- CsMgAlP₂ (#12): r²SCAN crystal density 2.965 g/cm³, average nearest-neighbour interatomic distance 2.675 Å, unit cell dimension a 13.42 Å, unit cell dimension b 4.112 Å, c 10.11 Å, β (conventional cell) 98.82 deg
- CuSiO₃ (#51), -0.8% biaxial strain in the (001) plane: r2SCAN+D3(BJ) (remark: not the ground state) largest Si–ligand distance in the first coordination shell 1.658 Å, lattice strain perpendicular to the (001) planes 1.030 %
- Mg₇Cd (#187): GGA-PBEsol volume per atom 22 A^3/atom
- CdAl₂O₄ (#160): GGA-PBEsol ΔE_f -2.5 eV/atom [expt.: CdAl2O4 (Fd-3m): formation enthalpy -1917 kJ/mol (298 K, Kubaschewski's thermochemical tables)]
- SnGe₈C (#160): r²SCAN unit cell dimension a 3.945 Å, c 48.60 Å, crystal density 5.412 g/cm³, average nearest-neighbour interatomic distance 2.346 Å
- CrAg5 (C2/m): optB88-vdW density of states within about 0.4 eV of the Fermi energy 0.357 states/eV per atom, maximum local spin moment 3.946 Bohr magnetons
- MoRuSi (P-6m2): r²SCAN ΔE_f -0.3 eV/atom
- C₅H₁₀N₂Se₂ (#15): HSE06+D3 theoretical direct gap E_g,dir 3.741 eV
- Pt₃Au₇ (#38): r²SCAN (remark: doubtful: it includes the strain energy of another functional's geometry) ΔE_f 0.0 eV/atom
- S (#14), +2% biaxial strain in the (010) plane: HSE06+D3(BJ) theoretical VBM–CBM gap 3.3 eV [expt.: unstrained S (Fddd): band gap 2.5 eV]
- C₁₄H₂₄Pb₂ (#12): rVV10 volume per atom 11 A^3/atom
- La2Si2O7 (C2/m): DD-PBE0 theoretical direct gap E_g,dir 7.497 eV